Calculated properties

Formula & Symmetry & Case & Method & Remark & Result & measured \\
\hline
GdLuSiO$_{5}$ & P2$_{1}$/c, No. 14 & - & r²SCAN+U ΔSCF & - & ΔE$_{Stokes}$(Ce³⁺) 0.70 eV & - \\
KTa$_{3}$S$_{6}$ (0001) surface & P-62m, No. 189 & - & DFT (r2SCAN) & - & E$_{vac}$ − E$_{F}$ 2.28 eV & - \\
Mo3SeF24 & Fm-3m & - & optB86b-vdW & - & volume per atom 18.1 A^3/atom & - \\
CsTi$_{9}$Sn$_{3}$Bi$_{4}$ & P-6m2, No. 187 & - & r²SCAN+rVV10 & - & highest magnetic moment on any atom 0.70 μB; saturation magnetization 0.01 T; magnitude of the spin polarization at the Fermi level 38 %; energy advantage of parallel spin alignment over the best alternative arrangement -11 meV per magnetic atom & - \\
Ir$_{2}$Si & P6$_{3}$/mmc, No. 194 & spin polarization neglected & DFT (r2SCAN) & - & volume per atom 13.6 A^3/atom & - \\
Mg$_{2}$Ir$_{5}$AlB$_{2}$ & P4/mbm, No. 127 & - & DFT (r2SCAN) & - & volume per atom 12.8 A^3/atom & - \\
zircon-type dysprosium vanadate & - & - & hybrid DFT (HSE06) & 4f levels left out & calculated E$_{gap}$ 4.49 eV & band gap = 3.65 eV (powder, diffuse reflectance) \\
SrNb$_{2}$O$_{6}$ (strontium metaniobate) & Amm2, No. 38 & - & DFT (r2SCAN) & - & E$_{f}$ -3.09 eV/atom & - \\